PBE+D3(BJ) predicts that a freestanding sheet of hafnium disulphide in P63mc (4 ML) has a mean nearest-neighbour distance of 2.543 Å, a distance between the outermost atomic planes of 20.41 Å and a mean layer spacing of 5.830 Å.

PBEsol predicts that the (110) facet of B1 indium(III) nitride (11.5-Å-thick slab) has a work function of 4.48 eV.

optB88-vdW gives a sheet of PtPBr in P3m1 (3 layers) a calculated bandgap of 0.60 eV.

HSE06@PBE predicts that a film, in (11-20) orientation, of GaAlSbBi (ca. 9 Å thick, in the ordered crystal's own setting) has a calculated bandgap of 1.03 eV.

MACE-MPA-0 (machine-learned potential) gives a neutral Zn vacancy in ZnGeN2 in R-3m (28-atom cell, from the pure elements) a defect formation energy of 0.10 eV.

MACE-MPA-0 (machine-learned potential) gives ordered Na0.5Li0.5Ta0.5Nb0.5O3 in R3 a polycrystalline shear modulus in the Voigt-Reuss-Hill approximation of 36.11 GPa, a VRH-averaged elastic modulus E of 93.25 GPa, an elastic stiffness coefficient c11 of 183.8 GPa, an elastic stiffness coefficient c12 of 85.49 GPa, an elastic stiffness coefficient c13 of 19.66 GPa and an elastic stiffness coefficient c33 of 105.0 GPa.

PET-MAD-S 1.6+D3(BJ) (machine-learned potential) predicts that a freestanding sheet of ordered In0.5Ga0.5S0.5Se0.5 in R3m (1-layer slab) has a cleaving energy of 0.30 J m-2.

PBEsol gives the (010) surface of Mg2SiO4 in Pbam (8.8 Å film) an electron affinity χ of 2.30 eV.

SCAN gives the thorium iron boride ThFeB4 in Cmmm a density of states within about 0.4 eV of the Fermi energy of 0.295 states/eV per atom, a spin polarisation of the electronic states near the Fermi level of 17.73 % and a maximum atom-resolved spin moment of 2.176 μ_B.

PBEsol gives a Zn-on-Al substitution (Zn(Al)) in yttrium gallium aluminum nitride YGaAl2N4 in P-42m (on 1 of 8 sublattice sites) (remark: doubtful: the moment doesn't fit the electron count, so bands are partly filled on this k-mesh) a cell spin magnetic moment of 0.794 μ_B and a maximum atom-resolved spin moment of 0.082 μ_B.

HSE03 predicts that a neutral Se vacancy (V(Se)) in ordered PbS0.5Se0.5 in R-3m (28-atom simulation cell) has a calculated largest eigenvalue gap in the neighborhood of the Fermi level of 0.538 eV and a calculated ε(lowest unoccupied) − ε(highest occupied) of 0.538 eV. In the lab, undoped PbS0.5Se0.5 (alloy, Fm-3m) shows a band gap of 0.33 eV (300 K).

r2SCAN gives ordered AlP0.5As0.5 in Pm a length of lattice vector a of 6.829 Å, a lattice parameter b of 3.943 Å and a length of lattice vector c of 9.661 Å.

PET-OMAD-S (machine-learned potential) gives a neutral N-on-C antisite (N(C)) in Ti4CN3 in Pmmm (32 atoms per supercell, pure elements as reference) a defect formation energy of -1.86 eV.

PBEsol predicts that the barium silver hafnium oxide BaAg2HfO4 in C2/m has an E_f of -2.02 eV/atom.

SevenNet-0 (machine-learned potential) gives the molybdenum tantalum vanadium oxide MoTa2VO8 in Cm a compression modulus of 138 GPa.

PBEsol gives zinc-blende ZnS a mean atomic volume of 19.2 Å³/atom. When it is measured, the volume is 19.84 Å³/atom (diffraction).

LDA predicts that PbHg2SeTe2 in Cm (remark: doubtful: it includes the strain energy of another functional's geometry) has an E_f of -0.18 eV/atom.

PBEsol predicts that AgCuAl2 in P4mm (remark: doubtful) has an avg. Fermi velocity vF of 7.717 10⁵ m/s.

PBE gives the (11-20) surface of Al4C2Si in R-3m (7.1 Å film) an electron affinity χ of 3.84 eV.

HSE06 gives an Al-on-Zn substitution (Al(Zn)) (site 3 of 3) in cobalt zinc oxide CoZn3O4 in Pm (on 1 of 12 sublattice sites) a cell spin magnetic moment of 0.000 μ_B and a maximum atom-resolved spin moment of 2.466 μ_B.

LDA gives Cr substituting for Mo in WMoS3Se in P3m1 (1 in 4) (remark: doubtful: it includes the strain energy of another functional's geometry) a ΔE_sub of 0.94 eV.

LDA predicts that a Si-on-Sb substitution (Si(Sb)) in silver antimonide Ag3Sb in Pmmn (biaxial ε∥ = +2% on (010), 12.5% Si) has a density of states within about 0.4 eV of the Fermi energy of 0.262 states/eV per atom.

r2SCAN gives the (111) facet of germanium (hydrogen-terminated film, 13.1 Å thick) an electron affinity χ of 3.92 eV.

PBE gives the (100) facet of rutile (titania) (7.0-Å-thick slab) an ionization potential (IP) of 7.75 eV. Measurements on TiO2 (P42/mnm) find an ionisation energy of 7.57 eV (single crystal, (001) face, UPS work function plus XPS valence-band edge).

PBEsol gives the (11-20) facet of ordered Sn0.25Si0.25Ge0.5 in R3m (hydrogen-terminated film, 4.1 Å thick) a film thickness t between the outermost non-hydrogen atom centers of 2.141 Å and a minimum pair distance r_min (H atoms omitted) of 2.390 Å.

SevenNet-0 (machine-learned potential) gives the hafnium titanium nitride HfTi2N3 in R32 a compression modulus of 278 GPa.

PBE+D3(BJ) predicts that a Ga-on-Zn substitution (Ga(Zn)) (next to 1 S and 3 Se) in ordered ZnS0.5Se0.5 in P63mc (on 1 of 16 sublattice sites) (remark: doubtful: the moment doesn't fit the electron count, so bands are partly filled on this k-mesh) has a calculated largest eigenvalue gap in the neighborhood of the Fermi level of 1.175 eV and a calculated ε(lowest unoccupied) − ε(highest occupied) of 0.000 eV.

PBE+D3(BJ) gives a neutral Te-on-Sb antisite (Te(Sb)) in antimony(III) telluride in R-3m (35-atom simulation cell) an average outward displacement of the defect's nearest neighbors of 0.029 Å and a largest displacement of a host atom of 0.057 Å.

HSE06 predicts that AlB3SbAs3 in R3m has a calculated bandgap of 0.72 eV.

WC gives fcc titanium a density of states within about 0.4 eV of the Fermi energy of 1.633 states/eV per atom.

PBE predicts that GeSi5 in P-3m1 has a length of lattice vector a of 3.907 Å and a length of lattice vector c of 19.09 Å.

PBE+D3(BJ) predicts that a P-on-Se substitution (P(Se)) in WTaS3Se in P3m1 (on 1 of 4 sublattice sites) has a length of lattice vector a of 3.261 Å, a length of lattice vector c of 12.07 Å, an average distance from the impurity site to the 3 nearest atoms of 2.425 Å and a relative variation of the volume per atom of -0.782 %.